Computed values

Task: estimate the DFT (PBE) result for rhombohedral ordered Hf0.4Ti0.6N (R-3m, no. 166) ((0001)-plane biaxial strain: +2%).
Answer: volume 10.7 Å³/atom

Q: What does DFT-LDA give for monoclinic MgCdZn2O4 (Pm, no. 6) ([001] axis strained uniaxially by +1%)?
A: The hole conductivity effective mass (directional harmonic mean) is 0.533 m_e, the ΔE vs. the undeformed cell is 0.385 meV atom⁻¹ and the uniaxial normal stress (compression negative) is 1.039 GPa.

Q: What does r2SCAN meta-GGA give for tetragonal CaSrTa2O6 (P4/mmm, no. 123)?
A: The volume is 12.9 Å³/atom.

Task: estimate the DFT (PBEsol) result for tetragonal La2CoHfO6 (P4/mmm, no. 123).
Answer: N(E) within ~0.2 eV of E_F 0.184 states/eV per atom, DOS spin polarization near E_F -21.00 % and maximum site-projected spin moment 0.409 μ_B

Task: estimate the DFT (PBE) result for monoclinic RuCo4Si10 (C2/m, no. 12).
Answer: formation enthalpy -0.42 eV per atom

Q: What does PBE+D2 give for a sheet of H2MnO2 (-1% biaxial strain in its plane)?
A: The vacuum work function is 1.93 eV.

Q: What does rev-vdW-DF2 give for hexagonal WVS4 (P-6m2, no. 187)?
A: The N(E) within ~0.2 eV of E_F is 0.335 states/eV per atom, the DOS spin polarization near E_F is -36.94 % and the maximum site-projected spin moment is 0.672 μ_B.

Task: estimate the DFT-LDA result for rhombohedral IrCu3 (R-3m, no. 166) (remark: doubtful: it includes the strain energy of another functional's geometry).
Answer: formation enthalpy 0.13 eV per atom

Q: What does DFT (PBEsol) give for tetragonal Tl2SbBi (P4/mmm, no. 123) (ε = +2% along [001], all other strain components zero)?
A: The N(E) within ~0.2 eV of E_F is 0.521 states/eV per atom, the ⟨v_F⟩ is 6.428 10⁵ m/s, the ΔE vs. the undeformed cell is 2.110 meV atom⁻¹ and the uniaxial normal stress (compression negative) is 0.978 GPa.

Q: What does DFT (PBE) give for trigonal ordered In0.5Ga0.5P (P3m1, no. 156) ((0001)-plane biaxial strain: -0.8%)?
A: The ΔE vs. the undeformed cell is 1.475 meV atom⁻¹ and the direction-averaged in-plane stress σ_ip (positive for tension) is -1.207 GPa.

Task: estimate the DFT (PBE) result for orthorhombic ordered W0.25Mo0.75S2 (Pmm2, no. 25).
Answer: calculated band gap E_g 0.86 eV

Task: estimate the DFT (PBE) result for trigonal MgSnZnO3 (P3m1, no. 156).
Answer: calculated minimum direct energy gap 1.218 eV

Task: estimate the rSCAN result for rhombohedral Nb3Mo3Al2 (R32, no. 155) (ε_biax = +2% in the (0001) plane, all other strains zero).
Answer: N(E) within ~0.2 eV of E_F 0.913 states/eV per atom

Q: What does DFT (PBEsol) give for orthorhombic GaAl2N3 (C222, no. 21) ((100)-plane biaxial strain: +2%) (remark: doubtful)?
A: The conduction-band effective mass is 0.26 m_e.

Task: estimate the DFT (PBE) result for tetragonal MnFeCo3Ni3 (P4mm, no. 99).
Answer: total magnetic moment per atom 1.39 μB/atom

Task: estimate the DFT (PBEsol) result for tetragonal BaLiAgGeSe4 (I-4, no. 82) ([001] axis strained uniaxially by +3%) (remark: doubtful).
Answer: static k value 11.2

Q: What does PET-OMat-S (machine-learned potential) give for RuCuNb2 (P4/mmm)?
A: The c44 is 87.22 GPa, the polycrystalline Poisson's ratio ν (Hill average) is 0.365, the longitudinal acoustic velocity (polycrystalline average) is 5.332 km s⁻¹, the v_t (polycrystal) is 2.455 km s⁻¹ and the Debye temperature from elastic constants is 328.9 K.

Task: estimate the r2SCAN meta-GGA result for trigonal SrCr2Ge2O8 (P-3, no. 147).
Answer: maximum site-projected spin moment 2.780 μ_B

In experiments on WSe2 (P63/mmc), the volume is 20.15 Å³/atom (diffraction).
Q: What does PBE+D3(BJ) give for 2H-WSe2 (P63/mmc)?
A: The volume is 19.9 Å³/atom.

Q: What does WC give for rhombohedral Mg6SnO7 (R-3m, no. 166)?
A: The conduction-band effective mass is 0.81 m_e.

Experiment gives unstrained SrTiO3 (cubic perovskite, Pm-3m) an electronic permittivity of 5.1 (single crystal, ellipsometry).
Task: estimate the DFT-LDA result for cubic SrTiO3 (Pm-3m) (-3% uniaxial strain along [111]).
Answer: lowest zone-center optical phonon frequency (negative if imaginary) 68.26 1/cm and ε_∞ (isotropic average) 6.370

Task: estimate the r2SCAN+rVV10 result for monoclinic PbZn2SeTe2 (Cm, no. 8) (remark: doubtful: it includes the strain energy of another functional's geometry).
Answer: formation enthalpy -0.45 eV per atom

Measurements on NbC (Fm-3m) find a C44 of 150 GPa (rock salt, single crystal), a Poisson's ratio of 0.22 (cubic, 293 K) and a Debye temperature of 740 K (NaCl type, from elastic constants).
Q: What does DFT (PBE) give for rock salt niobium carbide (Fm-3m, no. 225)?
A: The c44 is 165.7 GPa, the polycrystalline Poisson's ratio ν (Hill average) is 0.226, the longitudinal acoustic velocity (polycrystalline average) is 8.595 km s⁻¹, the v_t (polycrystal) is 5.112 km s⁻¹ and the Debye temperature from elastic constants is 751.8 K.

Task: estimate the MACE-MPA-0 (machine-learned potential) result for rhombohedral ordered Ga1.5Al0.5O3 (R3, no. 146) ((0001)-plane biaxial strain: +3%).
Answer: volume 10.0 Å³/atom